According to HSE06@PBE, a (001) film of GeO2 (about 7 Å thick, with Hf for the outermost Ge) has a calculated smallest direct gap of 3.019 eV.
At the HSE06@PBE level, the (11-20) surface of ferroelectric LiTaO3 [R3c] (10.4 Å film) shows a calculated smallest direct gap of 5.317 eV. As measured, bulk LiTaO3 (R3c) has a smallest direct gap of 4.9 eV (298 K).
According to HSEsol, HfTiO4 [P21/m] has a calculated smallest direct gap of 5.079 eV.
According to HSEsol, a 2D form of rhombohedral GeBi$_2$Se$_2$Te$_2$ [No. 160] (1 layer) has a calculated smallest direct gap of 1.317 eV.
At the PBEsol level, monoclinic Pb$_2$P$_2$S$_7$ [No. 5] shows a calculated smallest direct gap of 1.867 eV.
According to HSE06@PBE, a (010)-oriented orthorhombic ordered In$_{0.5}$Al$_{0.5}$N surface [No. 26] (17.3 Å film) has a calculated smallest direct gap of 2.278 eV. In experiments on In0.5Al0.5N (alloy, wurtzite, P63mc), the optical gap is 2.56 eV (film, sputtered on sapphire, degenerate n-type 10^20-10^21 cm-3, Burstein-Moss shifted).
According to rev-vdW-DF2, a sheet of MoSTe [R3m] (1 layer) has a calculated smallest direct gap of 1.457 eV.
At the LDA level, a (11$\bar{2}$0)-oriented trigonal TiHgN$_2$ surface [No. 156] (6.9 Å film) shows a calculated smallest direct gap of 1.510 eV.
At the HSE06 level, a (001)-oriented rock-salt SnTe surface [No. 225] (9.4 Å film) shows a calculated smallest direct gap of 0.512 eV. In the lab, bulk SnTe (Fm-3m) shows a band gap of 0.2 eV.
At the HSE06@PBE level, a 2D form of monoclinic PtSn$_2$S$_2$Se$_4$ [No. 8] (2 layers) shows a calculated smallest direct gap of 1.472 eV.
At the PBEsol level, a (11$\bar{2}$0)-oriented trigonal Zn$_2$MgTe$_3$ surface [No. 156] (8.9 Å film) shows a calculated smallest direct gap of 1.892 eV.
According to HSE03, monoclinic ordered AlP$_{0.4}$As$_{0.6}$ [No. 8] has a calculated smallest direct gap of 2.361 eV.